Cu₄FeS₁₀ in C2/m, no. 12
functional: GGA-PBE
mass density: 4.31 g/cm3
energy relative to the most stable decomposition products: 73 meV/atom
atomization energy per atom: 3.45 eV per atom
density of states at the Fermi level: 0.53 per eV per atom

Rb₂K₂Nb₄V₂O₁₇ in P-3m1, no. 164
functional: r2SCAN+rVV10
heat of formation: -2.72 eV per atom

TaSiI₃Cl₅ in Pm, no. 6
functional: r2SCAN+rVV10
mass density: 3.94 g/cm3
atomization energy per atom: 3.55 eV per atom

CuN₂I in Pmn2₁, no. 31
functional: HSE
calculated energy band gap: 3.15 eV

CdZn₂Se₃ in Cc, no. 9, spin-unpolarized
functional: r2SCAN+rVV10
heat of formation: -0.79 eV per atom

PaU₂B₃N₃ in Cmcm, no. 63
functional: r²SCAN
mean atomic volume: 12.0 Å³ per atom

Ba₂PtH₆ in I4/mmm, no. 139
functional: HSE
calculated energy band gap: 2.01 eV

Ca₂Cd₃Pb in P6₃/mmc, no. 194
functional: GGA-PBE
total magnetic moment per atom: 0.00 μB/atom

B2 ScAl in Pm-3m, (211) surface
functional: r²SCAN
E_vac − EF: 3.47 eV

PtCOI₂ in C2/c, no. 15
functional: r2SCAN+D4
mean atomic volume: 29.1 Å³ per atom

NaTh₇ in Fm-3m, no. 225
functional: r2SCAN+rVV10
mean atomic volume: 31.0 Å³ per atom

Rb₂MoSe₄ in Pnma, no. 62
functional: r2SCAN+rVV10
heat of formation: -0.98 eV per atom

LaAuO₂ in Cmcm, no. 63
functional: r2SCAN+rVV10
heat of formation: -2.27 eV per atom

CsBrF₆ (cesium hexafluorobromate) in P6₃mc, no. 186
functional: GGA-PBE
mean atomic volume: 37.6 Å³ per atom
measured: CsBrF6 (R-3): volume 17.48 Å³/atom (diffraction)

TaPb7S2 in P-3m1
functional: r2SCAN+rVV10
mean atomic volume: 26.7 Å³ per atom

La₂Ni₉Zn₂Al₆ in R-3m, no. 166
functional: r²SCAN
total magnetic moment per atom: 0.00 μB/atom